How well do first-principles methods describe Co2V2O7 (P21/c)?

Volume
- calculated, r²SCAN+U: 11.71 Å³/atom
- calculated, DFT (r2SCAN): 11.46 Å³/atom
- expt.: 11.71 Å³/atom (diffraction)